Calculated properties

Crystal  Symmetry  System  Method  Remark  Result  experiment
tetragonal In2Te3 (diindium tritelluride)  I4_1/amd  -  PBE+D3(BJ)  -  density of states at the Fermi level 0.474 states/eV per atom; energy relative to the R-3m phase 96.68 meV atom⁻¹  -
RbK5Cl6  C2/m  -  DFT (PBEsol)  -  a-axis lattice constant 7.684 Å; cell parameter along the b axis 13.31 Å; cell length c 7.682 Å; ρ 2.214 g/cm³; average nearest-neighbor distance 3.096 Å; angle β between the conventional lattice vectors a and c 109.5 deg  -
Li  Fm-3m  -  DFT (PBE)  -  stiffness matrix element C44 11.36 GPa; ν_VRH 0.324  Li (Im-3m): Poisson's ratio 0.381 (acoustic pulse-echo)
tetragonal CaSe2  I4/mmm  -  DFT-LDA  -  average volume per atom 23.9 Å3/atom  -
rhombohedral ZrRuN2  R-3m  +2% biaxial (0001) strain at constant perpendicular cell length  PET-OMAD-S+D3(BJ) (machine-learned potential)  -  wavenumber of the lowest-lying optical phonon at the Brillouin zone centre (negative if imaginary) 126.9 cm⁻¹  -
rhombohedral BiSbTe3  R3m  uniaxial [11-20] strain of -4.5%, laterally clamped  PBE+D3(BJ)  -  average nearest-neighbor distance 3.019 Å; shortest Te–neighbor distance in the first coordination shell 2.965 Å; maximum first-shell Te–neighbour separation r_max 3.225 Å  -
trigonal RuAl2  P-3m1  -  r2SCAN meta-GGA  doubtful: differences from other cells or methods may come from unequal k-meshes, smearings or other settings; without LO-TO splitting  top zone-centre optical mode 356 cm⁻¹  -
tetragonal sodium niobium oxide  P4/mbm  -  r2SCAN meta-GGA  -  ρ 4.588 g/cm³; average nearest-neighbor distance 2.083 Å; a-axis lattice constant 5.474 Å; cell length c 3.959 Å; minimum pair distance r_min around Nb sites 1.979 Å  a = 5.564, c = 3.943 Å (phase II, tetragonal, 873 K); NaNbO3 (lueshite, Pbcm): density 4.44 g/cm³
tetragonal TeBr2 (tellurium dibromide)  P4_2/mnm  at p = 4 GPa  HSE06 hybrid DFT  -  calculated bandgap energy 0.68 eV  -
In2SeS  -  2D sheet, biaxial in-plane strain ε = +1%  DFT (PBEsol)  doubtful  IP 6.21 eV  -
alpha-chromium metal  -  -  DFT-LDA  doubtful  average volume per atom 10.8 Å3/atom  volume 11.99 Å³/atom (diffraction)
Cu12Sn3Sb  Pmm2  on the lattice of Ag12Sn3Sb  DFT (PBEsol)  -  average nearest-neighbor distance 2.609 Å; avg. NN distance at the Cu site (12 neighbors) 2.956 Å  -